{"formula": "lanthanum disilicate (La2Si2O7)", "sg": "C2/m, monoclinic", "xc": "PBEsol+U", "volume [Å³/atom]": 15, "experiment": "La2Si2O7 (P-1): volume = 13.17 Å³/atom (diffraction)"}